As measured, undoped Ba2YTaO6 (Fm-3m) has a band gap of 4.6 eV (powder, diffuse reflectance). Within optB88-vdW, Hf on the Y site in tetragonal barium yttrium tantalate (1-in-4 replacement) is found to have a calculated widest band gap in the vicinity of the Fermi level of 3.353 eV and a calculated HOMO-LUMO energy gap ΔE_HL of 0.000 eV. Ge on the N site in AgNCO (P2₁/m) (1-in-8 replacement) was studied in HSE06+D3(BJ), where its calculated widest band gap in the vicinity of the Fermi level equals 1.635 eV, its calculated HOMO-LUMO energy gap ΔE_HL equals 1.297 eV, its net spin magnetisation per cell equals 1 Bohr magnetons and its maximum atom-resolved spin moment equals 0.201 Bohr magnetons. Fe2Te3Se (Pm) was studied in MS1, where its calculated widest band gap in the vicinity of the Fermi level equals 0.713 eV and its calculated HOMO-LUMO energy gap ΔE_HL equals 0.713 eV. HgCdS₂ (R-3m) was studied in GGA-PBEsol, where its calculated widest band gap in the vicinity of the Fermi level equals 0.643 eV and its calculated HOMO-LUMO energy gap ΔE_HL equals 0.643 eV. A neutral Se vacancy (site 3 of 4) in CdHg4SSe4 (Imm2) (30-atom cell) was studied in HSE, where its calculated widest band gap in the vicinity of the Fermi level equals 1.174 eV and its calculated HOMO-LUMO energy gap ΔE_HL equals 1.174 eV. Within HSE, Cs3H2Br (P-3m1) is found to have a calculated widest band gap in the vicinity of the Fermi level of 3.656 eV and a calculated HOMO-LUMO energy gap ΔE_HL of 3.656 eV. Within HSE, Si on the Al site in Al₂GaIn₃Sb₆ (P2) (1-in-4 replacement) is found to have a calculated widest band gap in the vicinity of the Fermi level of 0.310 eV and a calculated HOMO-LUMO energy gap ΔE_HL of 0.000 eV. A neutral Zn vacancy (site 1 of 3) in CdHgZn3Te5 (P1) (30-atom cell) was studied in DFT-LDA, where its calculated widest band gap in the vicinity of the Fermi level equals 0.585 eV and its calculated HOMO-LUMO energy gap ΔE_HL equals 0.000 eV. A neutral Ge interstitial in strontium orthogermanate (I4/mmm) (35-atom supercell) was studied in r2SCAN0, where its calculated widest band gap in the vicinity of the Fermi level equals 3.462 eV and its calculated HOMO-LUMO energy gap ΔE_HL equals 3.462 eV. Within HSE, InAl5Sb6 (Pm) is found to have a calculated widest band gap in the vicinity of the Fermi level of 1.651 eV and a calculated HOMO-LUMO energy gap ΔE_HL of 1.651 eV. Within rev-vdW-DF2, CdMg₃O₄ (Cmmm) is found to have a calculated widest band gap in the vicinity of the Fermi level of 2.457 eV and a calculated HOMO-LUMO energy gap ΔE_HL of 2.457 eV. Within TASK, a neutral Sr vacancy in SrYAgSe3 (P21/m) (24-atom cell) is found to have a calculated widest band gap in the vicinity of the Fermi level of 2.176 eV and a calculated HOMO-LUMO energy gap ΔE_HL of 0.000 eV. Within B3LYP, GaBP₂ (P-4m2) is found to have a calculated widest band gap in the vicinity of the Fermi level of 1.724 eV and a calculated HOMO-LUMO energy gap ΔE_HL of 1.724 eV. Cl on the Se site (site 5 of 6) in CdMgSe₂ (Cm) (1-in-18 replacement) was studied in HSE, where its calculated widest band gap in the vicinity of the Fermi level equals 2.268 eV and its calculated HOMO-LUMO energy gap ΔE_HL equals 0.000 eV. Hf on the Zr site (site 2 of 2) in Zr₃Sr₂O₈ (C2/m) (1-in-6 replacement) was studied in SCAN0, where its calculated widest band gap in the vicinity of the Fermi level equals 6.631 eV and its calculated HOMO-LUMO energy gap ΔE_HL equals 6.631 eV. Within M05, Zn5Se3Te2 (R3m) is found to have a calculated widest band gap in the vicinity of the Fermi level of 2.335 eV and a calculated HOMO-LUMO energy gap ΔE_HL of 2.335 eV.